r2SCAN shifted to the HSE06 gap predicts that GaBe2NaF8 (C2/m) has a static refractive index n(0) of 1.36, a high-frequency dielectric constant of 1.85, a refractive index at a wavelength of 589 nm of 1.36, a birefringence in the long-wavelength limit of 0.007, a 589 nm birefringence of 0.007 and an Abbe's number of 120.

r2SCAN+rVV10 shifted to the HSE06 gap gives C8H10K2O10 (P21/c) a static refractive index n(0) of 1.59, a high-frequency dielectric constant of 2.53, a refractive index at a wavelength of 589 nm of 1.60, a birefringence in the long-wavelength limit of 0.119, a 589 nm birefringence of 0.126 and an Abbe's number of 63.

r2SCAN shifted to the HSE06 gap predicts that CdYCsF6 (Imma) has a static refractive index n(0) of 1.43, a high-frequency dielectric constant of 2.04, a refractive index at a wavelength of 589 nm of 1.44, a birefringence in the long-wavelength limit of 0.014, a 589 nm birefringence of 0.015 and an Abbe's number of 80.

r2SCAN+rVV10 shifted to the HSE06 gap predicts that Sc2I2Br (C2/m) has a static refractive index n(0) of 2.72, a high-frequency dielectric constant of 7.38, a refractive index at a wavelength of 589 nm of 2.04, a birefringence in the long-wavelength limit of 0.185, a 589 nm birefringence of 0.534 and a direct absorption onset at α = 1 μm⁻¹ of 1.24 eV.

r2SCAN+U shifted to the HSE06 gap gives WP2O7 (Pa-3) a static refractive index n(0) of 1.74, a high-frequency dielectric constant of 3.03, a refractive index at a wavelength of 589 nm of 1.72, a direct absorption onset at α = 1 μm⁻¹ of 1.81 eV, a computed E_onset − E_g of 0.24 eV and a direct absorption onset at α = 10 μm⁻¹ of 4.13 eV.

r2SCAN+rVV10 shifted to the HSE06 gap gives 6H-plumbous iodide a static refractive index n(0) of 2.46, a high-frequency dielectric constant of 6.05, a refractive index at a wavelength of 589 nm of 2.66, a birefringence in the long-wavelength limit of 0.040, a 589 nm birefringence of 0.058 and an Abbe's number of 9.7. In the lab, PbI2 (P-3m1) shows a refractive index of 2.7 and an electronic permittivity of 7.2 (single crystal, in the basal plane, 300 K, spectroscopic ellipsometry).

r2SCAN+rVV10 shifted to the HSE06 gap predicts that Cd3In2F8 (C2/m) has a static refractive index n(0) of 1.78, a high-frequency dielectric constant of 3.16, a refractive index at a wavelength of 589 nm of 1.88, a birefringence in the long-wavelength limit of 0.032, a 589 nm birefringence of 0.037 and a direct absorption onset at α = 1 μm⁻¹ of 2.76 eV.

r2SCAN+rVV10 shifted to the HSE06 gap gives Ca2GeI6 (P-31m) a static refractive index n(0) of 2.20, a high-frequency dielectric constant of 4.84, a refractive index at a wavelength of 589 nm of 2.33, a birefringence in the long-wavelength limit of 0.041, a 589 nm birefringence of 0.053 and an Abbe's number of 12.

r2SCAN+rVV10 shifted to the HSE06 gap gives C5NCl5 (Pc) a static refractive index n(0) of 1.87, a high-frequency dielectric constant of 3.51, a refractive index at a wavelength of 589 nm of 1.93, a birefringence in the long-wavelength limit of 0.297, a 589 nm birefringence of 0.335 and an Abbe's number of 21.

r2SCAN+rVV10 shifted to the HSE06 gap gives SnSe2 (R-3m) a static refractive index n(0) of 2.91, a high-frequency dielectric constant of 8.49, a refractive index at a wavelength of 589 nm of 3.28, a birefringence in the long-wavelength limit of 0.186, a 589 nm birefringence of 0.161 and a direct absorption onset at α = 1 μm⁻¹ of 1.76 eV. In experiments on SnSe2 (CdI2 type, P-3m1), the size of the birefringence is 0.38 (single crystal, at 1000 nm). In experiments on SnSe2 (P-3m1), the refractive index is 2.88 (along c) and the electronic permittivity is 9.4 (along c, infrared reflectivity).

r2SCAN shifted to the HSE06 gap gives PaLaN2Se (I4mm) a static refractive index n(0) of 2.84, a high-frequency dielectric constant of 8.06, a refractive index at a wavelength of 589 nm of 3.11, a birefringence in the long-wavelength limit of 0.197, a 589 nm birefringence of 0.266 and a direct absorption onset at α = 1 μm⁻¹ of 2.70 eV.

r2SCAN+rVV10 shifted to the HSE06 gap gives CaIn2P2 (R-3m) a static refractive index n(0) of 3.17, a high-frequency dielectric constant of 10.1, a refractive index at a wavelength of 589 nm of 3.71, a birefringence in the long-wavelength limit of 0.193, a 589 nm birefringence of 0.345 and a direct absorption onset at α = 1 μm⁻¹ of 1.50 eV.

r2SCAN+rVV10 shifted to the HSE06 gap gives GaZnKBr4 (P21/m) a static refractive index n(0) of 1.94, a high-frequency dielectric constant of 3.77, a refractive index at a wavelength of 589 nm of 2.01, a birefringence in the long-wavelength limit of 0.074, a 589 nm birefringence of 0.086 and an Abbe's number of 20.

r2SCAN shifted to the HSE06 gap + spin-orbit coupling gives Au3CsS2 (P-3m1) a static refractive index n(0) of 2.46, a high-frequency dielectric constant of 6.06, a refractive index at a wavelength of 589 nm of 2.70, a birefringence in the long-wavelength limit of 0.256, a 589 nm birefringence of 0.393 and a direct absorption onset at α = 1 μm⁻¹ of 2.46 eV.

r2SCAN shifted to the HSE06 gap predicts that RbInSnF6 (P312) has a static refractive index n(0) of 1.55, a high-frequency dielectric constant of 2.39, a refractive index at a wavelength of 589 nm of 1.57, a birefringence in the long-wavelength limit of 0.042, a 589 nm birefringence of 0.044 and an Abbe's number of 26.

r2SCAN+rVV10 shifted to the HSE06 gap gives GdHAt2 (P63/mmc) a static refractive index n(0) of 2.40, a high-frequency dielectric constant of 5.77, a refractive index at a wavelength of 589 nm of 2.52, a birefringence in the long-wavelength limit of 0.007, a 589 nm birefringence of 0.003 and an Abbe's number of 16.

r2SCAN+rVV10 shifted to the HSE06 gap predicts that C6H4Cl8N2P4 (P21/c) has a static refractive index n(0) of 1.85, a high-frequency dielectric constant of 3.44, a refractive index at a wavelength of 589 nm of 1.90, a birefringence in the long-wavelength limit of 0.105, a 589 nm birefringence of 0.111 and an Abbe's number of 25.

r2SCAN+U+rVV10 shifted to the HSE06 gap gives Mn2Ti2O5Br2 (I4/mmm) a static refractive index n(0) of 2.14, a high-frequency dielectric constant of 4.56, a refractive index at a wavelength of 589 nm of 2.23, a birefringence in the long-wavelength limit of 0.066, a 589 nm birefringence of 0.079 and an Abbe's number of 16.

r2SCAN shifted to the HSE06 gap predicts that PbRa4F10 (R-3m) has a static refractive index n(0) of 1.59, a high-frequency dielectric constant of 2.51, a refractive index at a wavelength of 589 nm of 1.60, a birefringence in the long-wavelength limit of 0.002, a 589 nm birefringence of 0.003 and an Abbe's number of 62.

r2SCAN+rVV10 shifted to the HSE06 gap gives Pb3Rb2Br8 (C2/m) a static refractive index n(0) of 1.91, a high-frequency dielectric constant of 3.66, a refractive index at a wavelength of 589 nm of 1.98, a birefringence in the long-wavelength limit of 0.019, a 589 nm birefringence of 0.024 and an Abbe's number of 18.

r2SCAN shifted to the HSE06 gap predicts that LuPbF5 (C2/c) has a static refractive index n(0) of 1.72, a high-frequency dielectric constant of 2.96, a refractive index at a wavelength of 589 nm of 1.74, a birefringence in the long-wavelength limit of 0.016, a 589 nm birefringence of 0.016 and an Abbe's number of 54.

r2SCAN shifted to the HSE06 gap gives Bi2YNa3S6 (C2/m) a static refractive index n(0) of 2.63, a high-frequency dielectric constant of 6.92, a refractive index at a wavelength of 589 nm of 2.86, a birefringence in the long-wavelength limit of 0.208, a 589 nm birefringence of 0.284 and an Abbe's number of 8.9.

r2SCAN shifted to the HSE06 gap gives Sr2YMnS5 (Cmc21) a static refractive index n(0) of 2.89, a high-frequency dielectric constant of 8.34, a refractive index at a wavelength of 589 nm of 2.28, a birefringence in the long-wavelength limit of 0.414, a 589 nm birefringence of 0.557 and a direct absorption onset at α = 1 μm⁻¹ of 0.94 eV.

r2SCAN shifted to the HSE06 gap predicts that YGaTeO6 (P-31c) has a static refractive index n(0) of 1.86, a high-frequency dielectric constant of 3.45, a refractive index at a wavelength of 589 nm of 1.88, a birefringence in the long-wavelength limit of 0.033, a 589 nm birefringence of 0.034 and an Abbe's number of 51.

r2SCAN+rVV10 shifted to the HSE06 gap predicts that K3BiBr6 (P21/c) has a static refractive index n(0) of 1.88, a high-frequency dielectric constant of 3.55, a refractive index at a wavelength of 589 nm of 1.95, a birefringence in the long-wavelength limit of 0.009, a 589 nm birefringence of 0.010 and an Abbe's number of 17.

r2SCAN+U shifted to the HSE06 gap gives TaCrGaO6 (P42nm) a static refractive index n(0) of 2.42, a high-frequency dielectric constant of 5.84, a refractive index at a wavelength of 589 nm of 2.74, a birefringence in the long-wavelength limit of 0.029, a 589 nm birefringence of 0.059 and a direct absorption onset at α = 1 μm⁻¹ of 1.82 eV.

r2SCAN shifted to the HSE06 gap predicts that PdCuCsF5 (Imma) has a static refractive index n(0) of 1.67, a high-frequency dielectric constant of 2.80, a refractive index at a wavelength of 589 nm of 1.72, a birefringence in the long-wavelength limit of 0.082, a 589 nm birefringence of 0.079 and a direct absorption onset at α = 1 μm⁻¹ of 2.70 eV.

r2SCAN+U+rVV10 shifted to the HSE06 gap gives MnHgKCl5 (C2/c) a static refractive index n(0) of 1.80, a high-frequency dielectric constant of 3.25, a refractive index at a wavelength of 589 nm of 1.86, a birefringence in the long-wavelength limit of 0.070, a 589 nm birefringence of 0.080 and an Abbe's number of 20.

r2SCAN+U shifted to the HSE06 gap gives V3Na5F14 (Cccm) a static refractive index n(0) of 1.46, a high-frequency dielectric constant of 2.12, a refractive index at a wavelength of 589 nm of 1.47, a birefringence in the long-wavelength limit of 0.019, a 589 nm birefringence of 0.018 and an Abbe's number of 53.

r2SCAN+rVV10 shifted to the HSE06 gap gives RbSb2Se4 (P-1) a static refractive index n(0) of 3.10, a high-frequency dielectric constant of 9.62, a refractive index at a wavelength of 589 nm of 4.02, a birefringence in the long-wavelength limit of 0.483, a 589 nm birefringence of 0.999 and a direct absorption onset at α = 1 μm⁻¹ of 1.99 eV.

r2SCAN+U shifted to the HSE06 gap gives LiMnInCl6 (P42nm) a static refractive index n(0) of 1.83, a high-frequency dielectric constant of 3.34, a refractive index at a wavelength of 589 nm of 1.87, a birefringence in the long-wavelength limit of 0.026, a 589 nm birefringence of 0.025 and an Abbe's number of 31.

r2SCAN+rVV10 shifted to the HSE06 gap predicts that C4H8ClCuOS (P21/c) has a static refractive index n(0) of 1.77, a high-frequency dielectric constant of 3.14, a refractive index at a wavelength of 589 nm of 1.80, a birefringence in the long-wavelength limit of 0.018, a 589 nm birefringence of 0.019 and an Abbe's number of 37.